Calculated properties

Measurements on CdS (F-43m) find a volume of 24.81 Å³/atom (diffraction). According to PBE+D3(BJ), CdS (space group P6$_{3}$/mmc, no. 194) has a volume of 20.6 Å³/atom.